* CuHg(SeO3)2 (P2_1/c, #14): AM05 (remark: it relaxed far from the starting structure) Cu spin moment 0.56 μB
* haydeeite (Cu3Mg(OH)6Cl2): r2SCAN+D4 Cu spin moment 0.70 μB
* CuAl2O4 spinel: HSE06+D3 Cu spin moment 0.78 μB
* chalcocyanite (CuSO4): RPBE (remark: it relaxed far from the starting structure) Cu spin moment 0.56 μB; vs expt.: ordered moment = 0.83 μB (for Cu, 4.2 K)
* dolerophanite (Cu2O(SO4)): HSE Cu spin moment 0.75 μB; vs expt.: ordered moment = 0.86 μB (monoclinic dolerophanite, for Cu, 1.5 K, neutron powder diffraction)
* thiospinel CuV2S4: BEEF-vdW Cu spin moment 0.11 μB, V spin moment 1.48 μB
* Ba2YCu3O7 (Pmmm, #47): vdW-DF3-opt2 Cu spin moment 0.00 μB
* T′-phase Nd2CuO4: RPBE (remark: 4f moments left out) Cu spin moment 0.00 μB; vs expt.: ordered moment = 0.46 μB (for Cu, neutron scattering)
* Rb2CuCl4 (Cmce, #64): B3LYP Cu spin moment 0.61 μB
* Ca2CuO3 (Immm): vdW-DF3-opt2 Cu spin moment 0.23 μB; vs expt.: ordered moment = 0.09 μB (quasi one-dimensional corner-sharing Cu-O chain structure, single crystal, for Cu, zero-field muon spin relaxation)
* Cu4O3 (I41/amd): r2SCAN+rVV10 Cu spin moment 0.57 μB; vs expt.: ordered moment = 0.46 μB (for Cu, on Cu²⁺, the only magnetic site, by neutron diffraction, on a natural single crystal)
* Sr2CuO2Cl2 (I4/mmm, #139): HSE Cu spin moment 0.67 μB; vs expt.: ordered moment = 0.34 μB (for Cu, neutron diffraction)